r²SCAN gives tetragonal Ru₂DySi₂ (I4/mmm) a mean atomic volume of 16.5 Å³/atom. Measurements on it find a volume of 16.04 Å³/atom (diffraction).